| compound | space group | theory | mean atomic volume [Å³ per atom] | observed |
|---|---|---|---|---|
| orthorhombic K3Ba3AsP2 | Imm2 | r2SCAN+rVV10 | 37 | - |
| tetragonal BaTb2MgO5 | I4/mcm | DFT-r2SCAN | 14 | - |
| tetragonal NaRuO4 | I41/a | r2SCAN+rVV10 | 13 | - |
| BeO | Pnma | DFT-r2SCAN | 8 | BeO (P63mc): volume 6.90 Å³/atom (diffraction) |